Crystal	Symmetry	System	experiment	Theory	Calculated band gap [eV]
SnNa₂Cl₄I₂	I4/mmm, No. 139	-	-	HSE06 hybrid DFT	2.78
AlWO₄	C2/m, No. 12	(001) biaxial strain, ε = -1.2%	-	r2SCAN meta-GGA	1.40
rock-salt NaF	Fm-3m	+1.6% biaxial strain in the (001) plane, other dimensions held	unstrained NaF (Fm-3m): band gap = 11.5 eV	GW (G0W0@LDA)	10.89
In₄ZnP₄S	R3m, No. 160	-	-	DFT (PBEsol)	0.51